Simulation summary

tetragonal NbV5Ir2 in P-4m2 by PET-MAD-S 1.6 (machine-learned potential) → V/N 14.1 A^3/atom
orthorhombic Cs2Li4AsSb in Pmm2 by r2SCAN meta-GGA → V/N 29.5 A^3/atom
Pt5In in C2/m by PET-MAD-S 1.6 (machine-learned potential) → V/N 16.0 A^3/atom
tetragonal PtAu in P4/nmm by MS2 → V/N 15.8 A^3/atom
rhombohedral ordered Ga0.5Al0.5N in R3m by PET-OMat-S (machine-learned potential) → V/N 11.2 A^3/atom
wolframite-type magnesium molybdate by HSE06 hybrid DFT → V/N 10.9 A^3/atom [experiment: MgMoO4 (C2/m): volume 13.23 Å³/atom (293 K, diffraction)]
rhombohedral ordered CdS0.5Te0.5 in R3m by r2SCAN meta-GGA → V/N 30.1 A^3/atom
orthorhombic PdS2F in C2221 by SevenNet-0 (machine-learned potential) → V/N 16.3 A^3/atom